Task: estimate the LDA result for TeTi [P-6m2].
Answer: reflectance at 589 nm 45.06 %, refractive index at 589 nm 3.852, extinction coefficient at 589 nm 2.122, refractive index at 193 nm 1.746 and extinction coefficient at 193 nm 1.921

Q: What does r2SCANh give for ordered Cs0.5Rb0.5HTe [Pm] (SL with (m, n) = (1, 1))?
A: The calculated band gap is 3.43 eV.

Q: What does LC-ωPBE give for ordered Si0.5Sn0.25Ge0.25 [P-4m2] (SL with (m, n) = (1, 1))?
A: The calculated band gap is 4.98 eV.

Q: What does GGA-PBEsol give for HoTiGe [P4/nmm]?
A: The lattice constant a is 4.016 Å, the lattice constant c is 7.602 Å, the density is 7.730 g/cm³, the mean distance to the nearest neighbour is 2.790 Å and the mean distance from Ho to its 9 nearest neighbours is 3.120 Å.
In experiments on it, a = 4.015, c = 7.557 Å (diffraction).

Task: estimate the r2SCAN+rVV10 result for ordered RhAl0.5In0.5 [Fm-3m] (SL with (m, n) = (1, 1)).
Answer: energy of formation -0.75 eV per atom

Q: What does GGA-PBEsol give for CoNbSi [F-43m]?
A: The bulk modulus is 210 GPa.

Q: What does GGA-PBEsol give for CoNi3Se2S2 [Cmm2] (1 + 1 superlattice)?
A: The mean distance from S to its 4 nearest neighbours is 2.160 Å.

Task: estimate the MACE-MPA-0 (machine-learned potential) result for Hf8VMo [P21/m] (2 + 2 superlattice).
Answer: volume 20.6 Å³ per atom

Q: What does HSE12 give for an atomically thin sheet of At2Pb (untwisted bilayer, At over a subsurface At site of the other layer)?
A: The electron affinity is 3.72 eV.

Task: estimate the r²SCAN result for MoAsP [Pmc21] (1 + 1 superlattice).
Answer: volume 15.9 Å³ per atom

Task: estimate the HSE result for MgSe [P42/mnm].
Answer: mean electron mass 0.22 electron masses

Task: estimate the r²SCAN result for AgAlPd2 [P4/mmm].
Answer: density 9.586 g/cm³, mean distance to the nearest neighbour 2.647 Å, lattice constant a 2.917 Å, lattice constant c 7.080 Å and mean distance from Al to its 12 nearest neighbours 2.686 Å

Task: estimate the HSE result for Sr2LiAgIn4Sn2 [Amm2] (1 + 1 superlattice).
Answer: energy of formation -0.42 eV per atom

Task: estimate the r2SCAN+D3(BJ) result for ordered Hf0.25Zr0.25Ti0.5Te2 [P2/m] (SL with (m, n) = (1, 1)).
Answer: density of states within about 0.4 eV of the Fermi level 0.373 states/eV per atom

Task: estimate the LDA result for HfNZr [P2/m].
Answer: density of states within about 0.4 eV of the Fermi level 0.729 states/eV per atom

Task: estimate the PET-OMat-S (machine-learned potential) result for ordered Hf0.5Ti0.5Cr2 [Pmma] (SL with (m, n) = (2, 2)).
Answer: energy of formation -0.10 eV per atom

Q: What does GGA-PBEsol give for Bi2Fe2NSr2 [C2/m] (remark: not the ground state)?
A: The density of states within about 0.4 eV of the Fermi level is 0.715 states/eV per atom, the spin polarisation near the Fermi level is -5.29 % and the largest spin moment on one atom is 0.506 μB.

Q: What does HSE give for chalcopyrite Sb2SiZn?
A: The volume is 27.5 Å³ per atom.

Q: What does MS0 give for BiInO8V2 [I-4] (SL with (m, n) = (1, 1))?
A: The hole mass (harmonic mean over directions) is 3.351 m_e and the median energy of the optical transitions is 5.960 eV.

Task: estimate the WC result for ScAgCuGa [F-43m].
Answer: density of states within about 0.4 eV of the Fermi level 0.370 states/eV per atom

Q: What does r²SCAN give for AlGa2SbSe4Te2 [R3m] (SL with (m, n) = (1, 1)) (remark: doubtful: it includes the strain energy of another functional's geometry)?
A: The energy of formation is -0.46 eV per atom.

Q: What does r²SCAN give for ordered CaPdAlSi0.5Ge0.5 [Pm] (SL with (m, n) = (2, 2))?
A: The density is 4.485 g/cm³, the mean distance to the nearest neighbour is 2.634 Å, the lattice constant a is 7.219 Å, the lattice constant b is 4.257 Å, the lattice constant c is 11.15 Å and the β of the conventional cell is 104.6 °.

Q: What does PET-OMat-S (machine-learned potential) give for MgCdTe2 [P-3m1] (1 + 1 superlattice)?
A: The volume is 28.0 Å³ per atom.

Q: What does r2SCAN+rVV10 give for a sheet of Co2AsTe2 (two layers, turned 180°, Te over Co)?
A: The density of states within about 0.2 eV of the Fermi level is 0.474 states/eV per atom and the binding energy of the two layers is 0.374 J/m².